{"compound": "RbK2NaI4", "space_group": "P2/m", "method": "HSE12s", "atomic volume [Å3/atom]": 44}
{"compound": "hexagonal BaSnTeO6", "space_group": "No. 188", "system": "on the lattice of BaGeTeO6", "method": "PBEsol", "wavenumber of the lowest-lying optical phonon at the Brillouin zone centre (negative if imaginary) [cm^-1]": 58.70, "mean clamped-ion dielectric constant": 3.491, "mean long-wavelength refractive index": 1.868, "birefringence n∥ − n⊥ relative to the optic axis": -0.080}
{"compound": "triclinic MgBi4O8", "space_group": "No. 2", "method": "PBEsol", "atomic volume [Å3/atom]": 15}
{"compound": "IrAl5", "space_group": "Pmmm", "method": "HSE06", "near-Fermi-level density of states (DOS, window half-width ≈ 0.2 eV) [states/eV per atom]": 0.304}
{"compound": "triclinic Al2TeSBr2", "space_group": "No. 2", "method": "SCAN+rVV10", "hole eff. mass (directional harmonic avg.) [m₀]": 1.100}
{"compound": "orthorhombic In2Se", "space_group": "No. 63", "method": "PET-OMat-S (machine-learned potential)", "wavenumber of the lowest-lying optical phonon at the Brillouin zone centre (negative if imaginary) [cm^-1]": 27.77}
{"compound": "GaAl2N3", "space_group": "P63mc", "system": "at 4 GPa", "method": "HSE06+BSE", "refractive index at 589 nm including excitonic effects": 2.252, "expt.": "GaAl2N3 (alloy, P63mc): refractive index 2.174 (film, in the basal plane, prism coupling at 632.8 nm)"}
{"compound": "tetragonal Hf2Cu", "space_group": "No. 123", "method": "HSE06", "computed E_gap [eV]": 0.0}
{"compound": "trigonal Ti4CuAl3", "space_group": "No. 156", "method": "EAM (force field)", "bulk modulus [GPa]": 80}
{"compound": "monoclinic In2Ge2ScGaTe6", "space_group": "No. 5", "method": "PET-MAD-S 1.6 (machine-learned potential)", "remark": "without LO-TO splitting", "highest Γ-point phonon frequency [cm^-1]": 192}
{"compound": "rhombohedral Ca2CuO2Cl", "space_group": "No. 166", "method": "HSE06", "computed smallest direct gap [eV]": 4.327}
{"compound": "Mg5TiSn2", "space_group": "C222", "method": "LDA", "near-Fermi-level density of states (DOS, window half-width ≈ 0.2 eV) [states/eV per atom]": 0.653, "electron spin polarization in an energy window around EF [%]": -2.07, "largest local spin magnetic moment μ_spin [μB]": 0.428}
{"compound": "orthorhombic BeHF", "space_group": "No. 24", "system": "-1% biaxial strain in the (100) plane", "method": "HSE06", "computed E_gap [eV]": 7.9}
{"compound": "tetragonal Y3Ni2Au", "space_group": "No. 123", "method": "r2SCAN", "near-Fermi-level density of states (DOS, window half-width ≈ 0.2 eV) [states/eV per atom]": 0.696}
{"compound": "rhombohedral Ba2Rh2Si", "space_group": "No. 166", "method": "HSE06", "formation energy [eV atom⁻¹]": -0.7}
{"compound": "Ca4LaYN4", "space_group": "P2/m", "method": "r2SCAN", "near-Fermi-level density of states (DOS, window half-width ≈ 0.4 eV) [states/eV per atom]": 0.159, "max. Γ phonon freq. (computed cell) [cm^-1]": 532.2, "mixing energy relative to Ca2LaN2 and Ca2YN2 in the R-3m structure [meV/atom]": 16.31}
{"compound": "monoclinic Mg2C3", "space_group": "No. 12", "method": "RPA@r²SCAN", "remark": "doubtful: it includes the strain energy of another functional's geometry", "formation energy [eV atom⁻¹]": 0.1, "expt.": "Mg2C3 (Pnnm): formation enthalpy 79.5 kJ/mol (298 K)"}
{"compound": "tetragonal LaZrTaO6", "space_group": "No. 102", "method": "SevenNet-l3i5 (machine-learned potential)", "wavenumber of the lowest-lying optical phonon at the Brillouin zone centre (negative if imaginary) [cm^-1]": 28.35}
{"compound": "monoclinic Cd2HgZnS3Se", "space_group": "No. 6", "method": "CAM-B3LYP+SOC", "mixing energy relative to Cd3ZnS3Se and Hg3ZnS3Se in the Pm structure [meV/atom]": 1.532}
{"compound": "rhombohedral Pb3ZnS2Se2", "space_group": "No. 160", "system": "on the lattice of Pb3CdS2Se2", "method": "SevenNet-0 (machine-learned potential)", "wavenumber of the lowest-lying optical phonon at the Brillouin zone centre (negative if imaginary) [cm^-1]": -33.57}
{"compound": "NaLiO", "space_group": "Cmmm", "method": "AFQMC", "cohesive energy of the solid [eV atom⁻¹]": 3.441}
{"compound": "Sn2Si3C3", "space_group": "Pm", "method": "MS-B86bl", "formation energy [eV atom⁻¹]": 0.4}
{"compound": "CuHg2GaSe2S2", "space_group": "P1", "method": "PBEsol", "shear modulus (VRH average) [GPa]": 22.32, "Young's modulus (Voigt–Reuss–Hill average) [GPa]": 60.11, "max. Γ phonon freq. (computed cell) [cm^-1]": 328.3, "mixing energy relative to CuHg2GaSe4 and CuHg2GaS4 in the I-4 structure [meV/atom]": 2.156, "VRH Poisson's ratio": 0.347, "vL (polycrystal) [km s⁻¹]": 3.741}
{"compound": "monoclinic BaNb2O6", "space_group": "No. 12", "method": "SCAN", "remark": "doubtful: it includes the strain energy of another functional's geometry", "formation energy [eV atom⁻¹]": -3.0}